Calculated properties

ZB InP; GW (G₀W₀@PBE); computed smallest direct gap 1.184 eV; vs measured: band gap 1.35 eV (sphalerite, at Γ)
α-Ta; LAK; bulk modulus K 192 GPa; vs measured: bulk modulus 200 GPa (bcc)
CNTi2 (space group P4/mmm), 1 + 1 superlattice; DFT (r2SCAN); electrical resistivity at 300 K 15.6 micro-ohm cm
Ga3BAs4 (space group P-43m); DFT (PBE); enthalpy of mixing ΔH_mix from the F-43m end members GaAs and BAs 108.4 meV per atom
Br4K2Pt (space group P4/mmm), +1% biaxial strain in the (001) plane; DFT (PBEsol); wavenumber of the lowest-lying optical phonon at the Brillouin zone centre (negative if imaginary) 46.13 cm-1
L12 Pt3Sn (space group Pm-3m); DFT (PBEsol); bulk modulus K 232 GPa
AuBaSb (space group P63/mmc); revTPSS; computed E_gap 0.00 eV
cubic ReO3 (space group Pm-3m), -2% biaxial strain in the (111) plane; AM05; computed E_gap 0.00 eV; vs measured: unstrained ReO3 (Pm-3m): band gap 0 eV (a metal, no gap)
CNNbTa (space group Pmm2); MACE-MPA-0 (machine-learned potential); Hill-averaged shear modulus GH 117.7 GPa; aggregate Young's modulus Y (VRH) 314.0 GPa; ν_VRH 0.334; longitudinal acoustic velocity (polycrystalline average) 6.566 km/s; transverse elastic wave velocity in the polycrystal 3.276 km/s; Debye temperature from elastic constants 486.9 K
Ge2Si (space group I41/amd), +3% biaxial strain in the (001) plane; Tersoff (force field); E_strained − E_unstrained 17.75 meV per atom; half-trace of the in-plane stress tensor (compression negative) 4.199 GPa
full-Heusler AlRu2Ti; DFT (PBEsol); ν_VRH 0.308; longitudinal acoustic velocity (polycrystalline average) 6.569 km/s; transverse elastic wave velocity in the polycrystal 3.460 km/s; Debye temperature from elastic constants 481.8 K
P2Re (space group P63/mmc); vdW-DF-C09 (remark: doubtful: it includes the strain energy of another functional's geometry); formation energy 0.23 eV atom⁻¹